AlMo₂Zr₃N₆ in P3m1 / PBEsol / atomic volume 10.7 Å³/atom
elemental rhodium (Rh) in Fm3̄m / CHGNet 0.3.0 (machine-learned potential) / bulk modulus K 226 GPa; vs measured: bulk modulus 274.68 GPa
Ti4Si3Ge in P2/m, +2% biaxial strain in the (100) plane / r2SCAN / lattice parameter a 4.220 Å / lattice parameter b 3.715 Å / c-axis lattice parameter 7.726 Å / ρ_calc 4.785 g/cc / average nearest-neighbor distance ⟨dNN⟩ 2.666 Å / shortest Si–neighbor distance in the first coordination shell 2.643 Å
titanium disulphide (TiS₂) in P3̄m1, +1% biaxial strain in the (0001) plane / PBE+D3(BJ) (remark: doubtful) / near-Fermi-level density of states (DOS, window half-width ≈ 0.2 eV) 0.162 states/eV per atom
monoclinic YLiO₂ in P2₁/c, -1.2% biaxial strain in the (001) plane / PBE (remark: doubtful) / hole conductivity effective mass (directional harmonic mean) 1.426 mₑ
KNbO3 in Pm-3m / PBE / ΔEf -2.55 eV atom⁻¹; vs measured: KNbO3 (orthorhombic perovskite, Amm2): formation enthalpy -2.769 eV/atom (powder, 298 K, oxide melt solution calorimetry with thermochemical cycle)
CuGdSb₂ in P4/nmm, -0.5% biaxial strain in the (100) plane / PBE / near-Fermi-level density of states (DOS, window half-width ≈ 0.2 eV) 0.371 states/eV per atom / electron spin polarization in an energy window around EF -14.90 % / highest spin magnetic moment among all atomic sites 6.743 Bohr magnetons / strain energy Es 0.459 meV atom⁻¹ / ⟨σ∥⟩ (tension positive) -0.536 GPa
Sc3TaO7 in C2221 / r2SCAN / theoretical E_gap 3.89 eV
Hf2TaNi2Si3 in Cm, -0.8% biaxial strain in the (001) plane / PBEsol / atomic volume 14.3 Å³/atom
In₄Cu₃ in I4/mmm, +1.5% biaxial strain in the (100) plane / r2SCAN / atomic volume 19.5 Å³/atom
TiSiN₂O in Cc, at 4 GPa / PBEsol / hole conductivity effective mass (directional harmonic mean) 2.248 mₑ
Al₃PAs₂ in P3m1, on the lattice of Ga3PAs2 / PBEsol / hole conductivity effective mass (directional harmonic mean) 0.273 mₑ
chromium ditelluride (CrTe₂) in Pa3̄ / LDA (remark: doubtful: it includes the strain energy of another functional's geometry) / ΔEf -0.07 eV atom⁻¹
CdPbSe₂ in P3m1 / PBEsol / ΔEf -0.40 eV atom⁻¹
ordered AlP₀.₇₅As₀.₂₅ in R3̄m / SevenNet-0 (machine-learned potential) (remark: without LO-TO splitting) / top zone-centre optical mode 352 1/cm
Ni₆PtFe in P4/mmm / PBEsol / elastic stiffness c13 186.4 GPa / elastic stiffness c33 321.1 GPa / elastic stiffness c44 137.9 GPa / highest spin magnetic moment among all atomic sites 2.805 Bohr magnetons